Computed values

Calculations on Ag20FeCu11 in I4mm, No. 107 with r²SCAN yield a unit-cell parameter a of 5.740 Å and a unit cell dimension c of 29.47 Å.

Calculations on a neutral Ba vacancy in Ba2Au3AgGa4 in P-4m2, No. 115 (pure-element reservoirs, 30-atom supercell) with r²SCAN yield a ΔEf of 3.3 eV.

With r²SCAN, we obtain for CsCl-type CsAu a calculated largest energy gap near the Fermi level of 1.307 eV and a calculated energy gap between occupied and unoccupied states of 1.307 eV. In experiments on it, the optical gap is 2.6 eV (optical absorption).

Calculations on RhNi in I41/amd with HSE yield a calculated bandgap energy of 0.0 eV.

With r²SCAN, we obtain for a neutral Lu vacancy (8-fold site) in Lu5Tl3 in P63/mcm (32-atom cell, Tl-rich) a ΔEf of 1.8 eV.

With SevenNet-l3i5 (machine-learned potential), we obtain for BaSrGa2F10 in C2, No. 5 a transverse elastic wave velocity in the polycrystal of 2.153 km s⁻¹ and a Debye temperature from elastic wave velocities of 280.3 K.

Calculations on CuSbSnS4 in Imma, No. 74 with r2SCAN+SOC yield a N(E) within ~0.4 eV of EF of 0.217 states/eV per atom.

Calculations on Au5Cu4Ga2 in C2/m with optB88-vdW yield a N(E) within ~0.4 eV of EF of 0.281 states/eV per atom.

With rVV10, we obtain for NiPtSe4 in P1, No. 1 a formation energy per atom of -0.3 eV per atom.

Calculations on an ultrathin sheet of Sb6S2Se2Te5 in C2/m, No. 12 (2-layer stack) with DFT-LDA yield an E_vac − E_CBM of 4.8 eV.

Calculations on a (10-10) slab of Zr3RhPd2Al3 in P-62m, No. 189 (thickness t = 6.2 Å) with HSE (remark: doubtful: it includes the strain energy of another functional's geometry) yield an E_surf of 2.0 J m⁻².

Calculations on Ti2PdAl8 in P4/mmm, No. 123 with r²SCAN yield a unit-cell parameter a of 4.074 Å and a unit cell dimension c of 10.59 Å.

Calculations on a (010) slab of Sr2FeTaO6 in P21/c, No. 14 (thickness t = 5.6 Å) with r²SCAN (remark: not the ground state) yield a VBM depth below vacuum of 3.8 eV.

With r²SCAN, we obtain for a film with its surfaces parallel to the (100) planes of TiMn2Ga3 (film thickness ca. 8 Å, Miller indices {110} in the underlying tetragonal lattice, Zn substitution at the outermost Ga positions) (remark: doubtful) a magnetization M of 1.0 μB per atom.

With PBEsol+D3(BJ), we obtain for a neutral P vacancy (site 2 of 2) in Al6P2As3Sb in Pmm2 (24-atom cell, from the pure elements) (remark: doubtful: it includes the strain energy of another functional's geometry) a ΔEf of 4.0 eV.

Calculations on Bi substituting for As in chalcopyrite ZnGeAs2 (1-in-16 replacement) with r2SCAN+rVV10 (remark: doubtful: it includes the strain energy of another functional's geometry) yield an energy of substitution of 1.1 eV.

Calculations on Co substituting for Ag in NaAgO in Cmme, No. 67 (1-in-8 replacement) with r2SCAN+rVV10 yield an energy of substitution of -0.3 eV.

With HLE17, we obtain for C substituting for O (5-fold site) in Ca2SnO4 in Pbam (1 in 32) a net μ_spin per cell of 2.005 μB and a largest local spin magnetic moment μ_spin of 0.934 μB.

Calculations on a neutral O vacancy (site 3 of 3) in Sr3La4O9 in R3, No. 146 (pure-element reservoirs, 32-atom supercell) with r2SCAN+D4 yield a ΔEf of 6.6 eV.

Calculations on a (10-10) slab of Sc2As in P-62m, No. 189 (thickness t = 6.3 Å) with r²SCAN yield a work function φ of 3.5 eV.

With DFT-LDA, we obtain for an ultrathin sheet of Ta5Se2 in I4/mmm, No. 139 (2-layer stack) a N(E) within ~0.2 eV of EF of 0.687 states/eV per atom.

Calculations on Zn substituting for Cu in Ca4Cu in Cc (1 in 6) with r²SCAN yield an energy of substitution of -0.4 eV.

Calculations on a (110) slab of Y2NiIn in P4/mmm, No. 123 (thickness t = 7.2 Å) with r²SCAN yield a work function φ of 3.4 eV.

Calculations on TaNb3Pd8 in Immm, No. 71 with r²SCAN yield a Debye temperature from elastic wave velocities of 286.2 K.